Formula; Symmetry; Case; Theory; Remark; Volume per atom [A^3/atom]; experimental value
Ir3 O8 Ta1; R-3; -; SevenNet-0 (machine-learned potential); -; 10.4; -
Al6 Fe1 Zn2; P-62m; -; PET-OMat-S (machine-learned potential); -; 15.1; -
Cu2 Ir4 Ti1 Zr1; P4/mmm; +1% biaxial strain in the (100) plane; PBEsol; -; 14.3; -
PbSiTeO6; P-6c2; -; mBEEF; -; 13.2; -
C2Cl4N3P; Cmcm; -; r2SCAN+D3(BJ); -; 19.3; -
δ-titanium dihydride; -; +1% uniaxial strain along [110]; PBEsol; -; 6.9; unstrained TiH2 (Fm-3m): volume 7.42 Å³/atom (diffraction)
elemental bismuth; Pnma; started as Pnma; PET-OMAD-S (machine-learned potential); -; 32.6; Bi (R-3m): volume 34.99 Å³/atom (4 K, diffraction)
Ir1 V5; Cmmm; -; rVV10; -; 13.6; -
CrB-type niobium monoboride; -; +2% uniaxial strain along [100]; r2SCAN; -; 11.5; unstrained NbB (Cmcm): volume 11.39 Å³/atom (diffraction)
Au1 Ba2 N1; Cmcm; +1% biaxial strain in the (001) plane; MACE-MPA-0 (machine-learned potential); -; 29.0; -
Al1 Fe1 Sn1; I4mm; -; PBEsol; -; 15.2; -
As1 Ga1 In2 P2; Immm; -; PBEsol; -; 19.7; -
Mo5Ag3Ni2; Cm; at 10 GPa; PBEsol; -; 14.1; -
Mg2 Ni1 Pt9; P4/mmm; -; HISS; -; 14.6; -
Ge1 La1 Ru2 Si1; I4mm; +0.75% biaxial strain in the (001) plane; r2SCAN; -; 18.5; -
La1 Se1 Te1 Tl1; P-6m2; -; HSE06; -; 35.2; -
CaLaIrZn; Amm2; -1.5% uniaxial strain along [001]; PBEsol; -; 23.5; -
In1 Sb1 Sn1; R3m; -; SOGGA; -; 28.0; -
Cu4Si; I4/m; +0.5% uniaxial strain along [110]; HSE06; -; 12.0; -
Ac1 Br1 Fe1 O6; P312; -; PBEsol; doubtful; 13.3; -
Li3N; Pm-3m; -; PBEsol; -; 14.3; Li3N (P6/mmm): volume 11.36 Å³/atom (diffraction)
Ba1 O3 Sb1; C2/m; -; MACE-MPA-0 (machine-learned potential); -; 16.0; -
stibnite antimony(III) sulfide; Pnma; +1.5% biaxial strain in the (100) plane; r2SCAN+D3(BJ); -; 24.9; unstrained Sb2S3 (Pnma): volume 24.37 Å³/atom (diffraction)
Au1 Ge1 Rh2; Fm-3m; -; HSE06; -; 14.7; -
Li2 O8 Ti3 Zn1; P213; -1.6% biaxial strain in the (001) plane; PBEsol; -; 10.2; -
C6H14N2Te10; P-1; -; rVV10; -; 17.9; -
Sn1 Ti3; Pmmn; -; PET-MAD-S 1.6 (machine-learned potential); -; 18.0; -
delta-vanadium mononitride; -; at 8 GPa; MACE-MPA-0 (machine-learned potential); -; 8.2; VN (Fm-3m) at ambient pressure: volume 8.77 Å³/atom (diffraction)
Hf4 Mg1 N5; Immm; -; HISS; -; 11.3; -
Ca6 Mo1 O12 W1; R-3; -; PET-OMAD-S (machine-learned potential); -; 13.6; -
Al3 As3 Ga1 P1; P3m1; -; MS1; -; 22.5; -
Ta5Se4; I4/m; -; LDA; -; 17.9; -